When CuNiS2 (space group P63/mmc) is calculated with WC, the electronic density of states near the Fermi level (within about 0.2 eV) is 0.604 states/eV per atom.
We ran r²SCAN on Ti2CoNiSi2 (space group R3m) (+3% biaxial strain in the (0001) plane, other dimensions held) (remark: doubtful: the average over energy may be far from the value at the Fermi level itself, and can even change the other way) and found that its electronic density of states near the Fermi level (within about 0.2 eV) is 0.681 states/eV per atom.
When Ir4Al5Ge (space group Cmmm, No. 65) is calculated with vdW-DF-C09, the electronic density of states near the Fermi level (within about 0.2 eV) is 0.524 states/eV per atom.
We ran DFT-LDA on CsCoCl3 (space group P63/mmc) (+2.25% biaxial strain in the (0001) plane) and found that its electronic density of states near the Fermi level (within about 0.2 eV) is 0.950 states/eV per atom, its spin polarization around the Fermi energy is -99.87 % and its max. atomic spin moment m_s is 2.390 μB. Experimentally, CsCoCl3 (P63/mmc) has an ordered moment of 3.11 μB (for Co, extrapolated to 0 K, by neutron diffraction, on a single crystal).
We ran r²SCAN-L on YCo2P2 (space group I4/mmm, No. 139) and found that its electronic density of states near the Fermi level (within about 0.2 eV) is 0.376 states/eV per atom, its spin polarization around the Fermi energy is 6.04 % and its max. atomic spin moment m_s is 0.683 μB.
We ran OFR2 on CaTi2In4 (space group I4/mmm, No. 139) and found that its electronic density of states near the Fermi level (within about 0.2 eV) is 0.871 states/eV per atom.
We ran GGA-PBEsol on Pd6CuAu (space group P2/m, No. 10) (lattice fixed to that of Ni6CuAu) and found that its electronic density of states near the Fermi level (within about 0.2 eV) is 1.095 states/eV per atom.
We ran GGA-PBEsol on FeSi-type chromium monogermanide (-1% (001) biaxial strain) and found that its electronic density of states near the Fermi level (within about 0.2 eV) is 0.975 states/eV per atom, its spin polarization around the Fermi energy is 26.77 %, its max. atomic spin moment m_s is 0.730 μB, its E_strained − E_unstrained is 3.122 meV atom⁻¹ and its average in-plane stress (tensile positive) is -3.651 GPa.